Compound & Space group & System & Method & Remark & Result & measured \\
\hline
BaSi(PO4)2 & C2/m & - & an estimate of Ce³⁺'s light (r²SCAN+U ΔSCF and a learned potential's force constants, scaled to measurement) & - & estimated energy of Ce³⁺'s 5d-4f emission 4.02 eV & - \\
anti-bixbyite zinc nitride & - & no spin & r²SCAN & - & density 6.47 g/cm³; cohesive energy 2.81 eV/atom & Zn3N2 (cubic, Ia-3): density = 6.22 g/cm³ (298 K) \\
BaSrMgWO6 & F-43m & - & PBEsol & - & theoretical least direct gap 2.97 eV & - \\
Gd2B4O9 & P-1 & (010) facet & r²SCAN & - & surface energy 0.93 J/m² & - \\
CsCl-type CaPd & - & - & r²SCAN & - & theoretical band gap 0.00 eV & - \\
CuBe31O32 (copper beryllium oxide) & Fmm2 & - & r²SCAN & - & energy of formation -2.87 eV per atom & - \\
HfRu3B (hafnium ruthenium boride) & Pm-3m & - & r²SCAN & - & density 11.95 g/cm³; energy above competing phases 19 meV/atom; cohesive energy 6.81 eV/atom; states at Fermi level 0.40 per eV per atom & - \\
LaTa2Ir2 & I4/mmm & (001) surface & r²SCAN & - & work function 2.61 eV & - \\
strontium hexafluoroarsenate & P-4m2 & (001) facet & HSE06, as a correction to r²SCAN+rVV10 & - & ionisation energy by HSE06 12.26 eV; electron affinity by HSE06 at the most stable face 4.01 eV & - \\
Cd4Zn11CrSe16 (cadmium zinc chromium selenide) & I222 & - & r²SCAN & the magnetic order is undecided & largest atomic moment 3.45 μB; magnetisation 0.06 T; lead of parallel spins over the best other order -1 meV per magnetic atom & - \\
HfTiCN & R3m & neutral vacant N site, N-rich & r²SCAN & - & defect formation energy 3.15 eV & - \\
Ag2CdGeS4 & Pmn21 & - & an optimally tuned hybrid with spin-orbit coupling & - & theoretical band gap 2.11 eV & Ag2CdGeS4 (orthorhombic): band gap = 2.32 eV \\
ZrP & Fm-3m & - & r²SCAN & - & density 5.48 g/cm³; cohesive energy 6.05 eV/atom; states at Fermi level 0.454 per eV per atom & density = 5.43 g/cm³ (α, X-ray) \\
zinc silicate & R-3 & temperature: 300 & PET-OMAD, anharmonic (SCPH), on a structure that the potential relaxed and DFT didn't & - & lowest static frequency in the superlattice at 300 K by SCPH in a learned potential 61 cm⁻¹; static frequency of the softest mode that doubles the cell at 300 K by SCPH in a learned potential 72 cm⁻¹; anharmonicity σ, with zero-point motion, at 300 K by SCPH in a learned potential 0.22; vibrational free energy at 300 K by SCPH in a learned potential 48.6 meV per atom; anharmonicity σ, without zero-point motion, at 300 K by SCPH in a learned potential 0.20 & - \\
(NH3OH)2C4O4N10·H2O & P-1 & - & r²SCAN+rVV10 & - & energy of formation -0.17 eV per atom & - \\
TiTaN2 & P4/mmm & - & r²SCAN & - & shear modulus 179 GPa; Young's modulus 454 GPa & - \\
Zn12Ti23SnO60 (zinc titanium tin oxide) & Cm & - & r²SCAN & - & energy of formation -2.74 eV per atom & - \\
intermetallic Ta2CuGa3 & P6_3/mmc & compare: mixture & RPBE & - & band gap in RPBE 0.00 eV & - \\
orthorhombic calcium titanate & Pnma & - & r²SCAN & - & elongation of the equilibrium shape 1; flatness of the equilibrium shape 1; share of the equilibrium shape on its main form of face 46 %; mean surface energy of the equilibrium shape 1.18 J/m²; formation energy of a 5 nm particle -3.342 eV per atom; sphericity of the equilibrium shape 0.939 & - \\
intermetallic NiAuSn2 & P-3m1 & (10-11) facet, no spin & LDA & - & work function 4.63 eV & - \\
BeIn2GeN4 & Pmn2_1 & (110) facet & r²SCAN+rVV10 & - & surface energy 1.54 J/m² & - \\
chalcopyrite-type BeSiP2 & - & - & an optimally tuned hybrid & - & theoretical band gap 1.99 eV & - \\
kesterite Ag2ZnSnTe4 & - & - & HSE06 & - & theoretical band gap 0.88 eV & - \\
intermetallic Y3Pt2Ga9 & Immm & (001) facet & r²SCAN & - & surface energy 1.35 J/m² & - \\
Y3CdN (yttrium cadmium nitride) & Imma & - & r²SCAN & - & volume 22.3 Å³ per atom & - \\
Co2ZnSi (cobalt zinc silicide) & Fm-3m & - & PBEsol & - & energy of formation -0.40 eV per atom & - \\
intermetallic ErPdTl & P-62m & - & r²SCAN & - & volume 21.5 Å³ per atom & volume = 21.24 Å³/atom (diffraction) \\
intermetallic Ti5Al2Sn & Fmmm & (331) facet & r²SCAN & - & surface energy 1.85 J/m² & - \\
cubic hafnium oxide & Fm-3m & - & derived from HSE06, and from the study of self-trapping (r²SCAN, with the carrier's self-interaction removed), with any spin-orbit correction & - & theoretical band gap, with any spin-orbit shift, less the depth of the self-trapped electron's level 4.55 eV & - \\
spinel magnesium scandium selenide & Fd-3m & - & DD-r²SCANH with spin-orbit coupling & - & theoretical band gap 2.28 eV & optical gap = 2.3 eV (a weak edge, below a stronger one near 2.8 eV, at 295 K, from a Tauc plot of absorption, on a powder) \\
Sc2CdN (scandium cadmium nitride) & Cmcm & - & r²SCAN & - & volume 16.5 Å³ per atom & - \\
La5InSe4 (lanthanum indium selenide) & I4/m & - & PBEsol & - & energy of formation -1.68 eV per atom & - \\